DFT results

Formula; Symmetry; Case; measured; Functional; Result
Hf5Si4; P41212; -; -; SCAN; formation energy per atom -0.79 eV/atom
CaSnO2; Pmmn; -; -; r2SCAN+rVV10; volume 18.1 A^3/atom
Ta2NbS6; Cmcm; -; -; r2SCAN; "max. atomic moment 0.45 Bohr magnetons; magnetic polarization J 0.00 T; modulus of the electron spin polarization P(EF) 0.00 %; energetic preference for ferromagnetism over the lowest-lying alternative ordering -11 meV per magnetic atom"
BaCu3Si2; Cmcm; -; -; revTPSS; volume 16.6 A^3/atom
PbFCl-type ZrOS; -; start: r²SCAN; -; GW (G0W0@r2SCAN); calculated band gap 1.85 eV
rhombohedral SnTe; -; -; SnTe (Fm-3m): density 6.48 g/cm³, cohesive energy 568 kJ/mol (heats of formation); r2SCAN+rVV10; "D_calc 6.40 g cm⁻³; E_hull (compound itself excluded from the hull) -40 meV per atom; E_coh 3.27 eV/atom"
CaNbB4; P6/mmm; interstitial fluorine; -; PBEsol; "binding energy Eb of one inserted F atom 1.13 eV; partial atomic volume of a single added F atom 10.1 Å³; change in total magnetization of the cell upon insertion of one F atom 0.00 Bohr magnetons"
HfIr; P21/m; -; HfIr (phase not stated): formation enthalpy -196.1 kJ/mol (crystal structure not reported); r2SCAN; formation energy per atom -1.00 eV/atom
Na2GeSe3; P21/c; -; -; the study of doping limits (r2SCAN+rVV10, against HSE06's band edges); "n-type pinning energy below the CBM 0.82 eV; p-type dopability limit above the valence band edge 0.33 eV"
rock salt TbP; -; -; volume 23.00 Å³/atom (diffraction); r2SCAN; volume 23.1 A^3/atom
CaCu5-type SrCu5; -; -; -; r2SCAN; bulk modulus B0 93 GPa
AgGa32SiBi16P15; P2; no spin; -; r2SCAN+rVV10; "D_calc 6.33 g cm⁻³; E_coh 3.22 eV/atom"